| formula | symmetry | case | theory | remark | result | experimental value |
|---|---|---|---|---|---|---|
| MgSb2O6(0001) surface | P-31m | - | DFT-r2SCAN | - | surface energy per unit area 0.76 J m-2 | - |
| CaGeO3 perovskite | Pnma | Sn on Ca's site | the study of a defect (r2SCAN, against HSE06's band edges, with one trapped carrier's self-interaction removed) | - | defect formation energy at mid-gap under the most favorable growth conditions -0.42 eV | - |
| antiperovskite Fe3CuN | - | - | DFT-r2SCAN | - | magnetic moment 1.60 μB/atom | - |
| Ni(ClO4)2 | R-3 | - | r2SCAN+U+rVV10 | - | energy per unit area required to peel a layer from the bulk 12.1 meV/Å² | - |
| Ti2Nb2SiC3(10-12) surface | P6_3/mmc | - | DFT-r2SCAN | - | surface energy per unit area 2.38 J m-2 | - |
| Pd5GaAs(111) surface | P4/mmm | - | DFT-r2SCAN | - | surface energy per unit area 1.45 J m-2 | - |
| rock-salt ScN | Fm-3m | - | r2SCAN+rVV10 | - | theoretical density 4.33 g/cm³; energy above the lowest-energy combination of other phases -289 meV/atom; cohesive energy 6.76 eV atom⁻¹ | density 4.21 g/cm³ (cubic, theoretical (fully dense) density), cohesive energy 6.7 eV per atom (rock-salt) |
| La5AlSi2O13 | Pm | - | the study of doping limits (r2SCAN, against HSE06's band edges) | - | n-type pinning energy below the CBM 1.43 eV; lowest Fermi level attainable by p-type doping, referenced to the VBM 2.33 eV | - |
| CuAs2O6 | C2/m | - | DFT-r2SCAN | - | elastic shear modulus 57 GPa; elastic modulus (E) 152 GPa | - |
| Cu4ZrTe4 | P-43m | - | DFT-r2SCAN | - | mean atomic volume 24.9 A^3/atom | - |
| CaZn2Te3 | Cc | - | a fit to the RPA's screening (on r2SCAN's bands) | - | inverse screening length 1.14 Å⁻¹ | - |
| AgC2S2O6F6 | P-1 | - | r2SCAN+rVV10 | - | formation enthalpy -1.38 eV atom⁻¹ | - |
| Zn3Mo2O9 | P21/m | - | DFT-r2SCAN | - | theoretical density 4.32 g/cm³; energy above the lowest-energy combination of other phases 8 meV/atom; cohesive energy 4.87 eV atom⁻¹ | - |
| Sc2AlH2(102) surface | I4/mmm | - | DFT-r2SCAN | - | work function 3.67 eV | - |
| Ga4GeC4 | P6_3mc | - | DFT-r2SCAN | - | theoretical density 6.00 g/cm³; energy above the lowest-energy combination of other phases 480 meV/atom; cohesive energy 4.60 eV atom⁻¹ | - |
| Y2Hf2N3 | R-3m | - | DFT-PBEsol | - | formation enthalpy -1.61 eV atom⁻¹ | - |
| Mg2ZnO3 | P-3m1 | - | r2SCAN+rVV10 | - | theoretical density 4.79 g/cm³; energy above the lowest-energy combination of other phases 26 meV/atom; cohesive energy 4.86 eV atom⁻¹ | - |
| Ru3Os2ZnSi4(001) surface | P4/mmm | - | DFT-r2SCAN | - | ΔE_ads of undissociated N2 at the r²SCAN level -1.24 eV | - |
| stannite-type Cu2CdSnTe4 | - | - | DFT-HSE06 | - | calculated smallest valence-to-conduction band separation at the same k-point 0.71 eV; calculated SOC-corrected band gap 0.46 eV | - |
| A15 Mo3Si(100) surface | - | - | DFT-r2SCAN | - | work function 4.36 eV | - |
| BaSn2P2 | P42mc | - | r2SCAN+rVV10 | - | formation enthalpy -0.56 eV atom⁻¹ | - |
| Ba12SrAu7 | R-3 | (11-20) surface | the study of adsorption in HSE06 (starting from r2SCAN's structures) | - | adsorption energy E_ads of H at the HSE06 level -0.333 eV; E_ads of CO (HSE06) -0.95 eV; HSE06 adsorption energy of H relative to that of CO 0.62 eV | - |
| MgZr2Cu | P4mm | - | DFT-r2SCAN | - | magnetic moment 0.00 μB/atom | - |
| SiCCl3F3 | P21/c | (100) surface | DFT-r2SCAN | - | surface energy per unit area 0.01 J m-2 | - |
| Lu4Zr3O12 | P-1 | - | DFT-r2SCAN | - | theoretical density 8.04 g/cm³; energy above the lowest-energy combination of other phases -16 meV/atom; cohesive energy 7.42 eV atom⁻¹ | - |
| CrB-type SrGe | - | - | DFT-r2SCAN | - | mean atomic volume 28.8 A^3/atom | volume 28.46 Å³/atom (diffraction) |
| Cu10Hg3Cd2Sn5S20(20-1) surface | C2 | - | DFT-r2SCAN | - | surface energy per unit area 0.51 J m-2 | - |
| CeTc4P2(010) surface | Cmmm | - | PET-MAD, on structures that it relaxed and DFT didn't | on (010), next to Ce and P | activation energy for dissociative chemisorption of H2(g) (ML potential energies and geometries) 0.641 eV; H2 dissociation TS energy from a machine-learning potential on structures it optimized 0.64 eV; dissociative adsorption energy of H2 with fragments on neighboring sites, relaxed and evaluated with a machine-learned potential 0.46 eV | - |
| MgTi4N5 | I4/m | - | DFT-r2SCAN | - | E_surf for the lowest-energy termination of the most easily formed face 1.45 J m-2; electron work function for the energetically most favorable surface orientation and termination 2.74 eV | - |
| MoAlB MAB phase(010) surface | - | slab: large | BEEF-vdW, on RPBE's structures | - | C adsorption energy (BEEF-vdW) 1.60 eV; O adsorption energy (BEEF-vdW) -1.71 eV; BEEF-vdW adsorption energy of C relative to that of O 3.308 eV | - |
| Ag7CuCd16Al8S32 | I-42m | - | r2SCANh | - | calculated SOC-corrected band gap 2.05 eV; theoretical density 4.35 g/cm³; energy above the lowest-energy combination of other phases 4 meV/atom | - |
| FeGa2S4 | P-3m1 | - | r2SCAN+rVV10 | - | theoretical density 3.85 g/cm³; energy above the lowest-energy combination of other phases 27 meV/atom | - |